DFT (PBEsol) run on ordered PtGe0.5Si0.5 (Pmc2_1) finished: formation energy = -0.61 eV per atom
DFT-LDA run on ordered Zr0.25Ti0.75Si (Pmm2) (remark: doubtful: it includes the strain energy of another functional's geometry) finished: formation energy = -0.61 eV per atom
PET-OMat-S (machine-learned potential) run on PbSiBi2 (R3m) finished: formation energy = 0.38 eV per atom
BLYP run on orthorhombic potassium niobium oxide, starting from the Amm2 structure (remark: doubtful: it includes the strain energy of another functional's geometry) finished: formation energy = -2.55 eV per atom; vs lab value: formation enthalpy -1336 kJ/mol (orthorhombic perovskite, powder, 298 K, oxide melt solution calorimetry with thermochemical cycle)
DFT (PBEsol) run on YGaAl6N8 (C2/m) finished: formation energy = -1.15 eV per atom
DFT (PBEsol) run on Cd2SrS3 (Cmmm) finished: formation energy = -0.86 eV per atom
AM05 run on LiHS (lithium hydrogen sulfide) (Pmc2_1) finished: formation energy = -0.78 eV per atom; vs lab value: LiHS (phase not stated): formation enthalpy -254.4 kJ/mol
DFT (PBEsol) run on AgCuIn2S4 (I-4) finished: formation energy = -0.48 eV per atom
DFT (PBEsol) run on VMoC2 (R-3m) finished: formation energy = -0.24 eV per atom
optB88-vdW run on VTaN2 (P-6m2), P-6m2 ordering, 33% unlike pairs finished: formation energy = -1.19 eV per atom
DFT (PBEsol) run on Nb5Ta2C7 (C2/m), C2/m ordering, 38% unlike pairs finished: formation energy = -0.65 eV per atom
SevenNet-l3i5 (machine-learned potential) run on SnSi2 (Imm2) finished: formation energy = 0.16 eV per atom
PBE+D3(BJ) run on BiSe3 (P4/mmm) finished: formation energy = 0.17 eV per atom
PW91 run on cubic NbCaO3 (remark: doubtful: it includes the strain energy of another functional's geometry) finished: formation energy = -2.81 eV per atom
DFT (PBEsol) run on InGaSeTe (P3m1) finished: formation energy = -0.22 eV per atom
DFT (PBE) run on PbSi5C3Ge3 (P3m1) finished: formation energy = 0.48 eV per atom
SevenNet-l3i5 (machine-learned potential) run on Ti3Mo3C4Si2 (P3m1) finished: formation energy = -0.54 eV per atom
DFT (PBE) run on CaCu3Pt4O12 (Im-3) finished: formation energy = -0.75 eV per atom
DFT (PBEsol) run on Rb3CrF6 (I4/mmm) finished: formation energy = -2.71 eV per atom
DFT (PBE) run on TiHfCr2N4 (P2/m) finished: formation energy = -1.10 eV per atom
DFT-LDA run on Pd2Pt2Fe3Mn (Pmmm) (remark: doubtful: it includes the strain energy of another functional's geometry) finished: formation energy = 0.03 eV per atom
r2SCAN meta-GGA run on HgMgF3 (Pm-3m) finished: formation energy = -2.65 eV per atom
PET-OMat-S (machine-learned potential) run on CoCdTe2 (Cm) (remark: doubtful) finished: formation energy = -0.06 eV per atom
PBE+D3(BJ) run on Bi2Te3 (bismuth(III) telluride), two-dimensional (2D) nanosheet finished: formation energy = -0.14 eV per atom
PET-OMat-S (machine-learned potential) run on NiRuSi (F-43m) finished: formation energy = 0.07 eV per atom
r2SCAN meta-GGA run on CuSbBr4 (P2/m) (remark: doubtful: it includes the strain energy of another functional's geometry) finished: formation energy = -0.60 eV per atom
r2SCAN meta-GGA run on Ta2ZrHfO8 (Pm) finished: formation energy = -3.22 eV per atom
LAK run on SnWS4 (P-6m2) (remark: doubtful: it includes the strain energy of another functional's geometry) finished: formation energy = -0.38 eV per atom
DFT-LDA run on AlGaInSb3 (Cm), space group Cm (form 2) before optimization finished: formation energy = -0.15 eV per atom
vdW-DF-C09 run on Al2Zr4CN (P-3m1) (remark: doubtful: it includes the strain energy of another functional's geometry) finished: formation energy = -1.06 eV per atom
DFT (PBEsol) run on Y2SSe2 (P-6m2) finished: formation energy = -1.70 eV per atom
PET-OMat-S (machine-learned potential) run on GaIn2P2As (P3m1) finished: formation energy = -0.25 eV per atom